| compound | symmetry | case | method | remark | result | measured |
|---|---|---|---|---|---|---|
| PbSeO3 | P21/m | -0.8% biaxial strain in the (001) plane | HSE06@PBE | - | calculated band gap Eg 3.9 eV | unstrained PbSeO3 (P21/m): band gap = 3.17 eV |
| Ti2CoSi | F-43m | - | DFT (r2SCAN) | - | highest spin moment of any atom 1.410 μ_B | - |
| tetragonal HgCu2I4 | - | biaxially strained by -1.2% in the (100) plane | DFT (LDA) | - | calculated Eg (direct) 0.712 eV | HgCu2I4 (I-42m): band gap = 1.96 eV (film, optical measurement) |
| PbSi3 | P3m1 | - | PET-MAD-S 1.6 (machine-learned potential) | without LO-TO splitting | highest phonon wavenumber at q = 0 (without LO–TO splitting) 456 1/cm | - |
| TiWO5 | Pmn21 | - | DFT (r2SCAN) | - | atomic volume 13 Å³ per atom | - |
| GeBi2Se2Te2 | - | sheet | DFT-PBE | doubtful: the gap is so narrow that the bands may be crossed or inverted | calculated band gap Eg 0.1 eV | - |
| NiRuGe2 | P4/mmm | - | DFT-PBE | - | enthalpy of formation -0.1 eV/atom | - |
| WC | P63mc | constrained to the WN lattice | DFT-PBE | - | mean carrier speed at the Fermi energy 3.734 10⁵ m/s; second-order elastic constant C11 450.3 GPa; second-order elastic constant C12 228.9 GPa; second-order elastic constant C13 235.5 GPa; second-order elastic constant C33 637.3 GPa; second-order elastic constant C44 -8.62 GPa | - |
| Ta3NbC3Si | Immm | - | DFT (LDA) | - | atomic volume 12 Å³ per atom | - |
| α-Sn | - | - | WC | - | atomic volume 35 Å³ per atom | volume = 34.19 Å³/atom (diffraction) |
| HfZrO4 | Pc | +1% biaxial strain in the (010) plane | DFT-PBEsol | - | hole effective mass mh* harmonically averaged over directions 1.855 m₀; elastic strain energy 2.714 meV atom⁻¹; average of the two in-plane principal stresses (tension taken as positive) 4.280 GPa | - |
| Mg2GeCoO4 | R3m | - | DFT-PBE | - | enthalpy of formation -1.6 eV/atom | - |